DFT results

DFT (PBE) gives NiAs-type magnesium telluride (P63/mmc) a volume of 26.7 Å³ per atom. When MgTe (P63mc) is measured, the volume is 32.42 Å³/atom (diffraction).